At the PET-OMAD-S (machine-learned potential) level, GaB3N4 in C2/m (remark: doubtful: it includes the strain energy of another functional's geometry) shows a formation energy from the elements of -0.8 eV per atom.
In experiments on NiMn (P4/mmm), the volume is 11.89 Å³/atom (diffraction). According to SevenNet-l3i5 (machine-learned potential), NiMn in Amm2 has an atomic volume of 11 Å³/atom.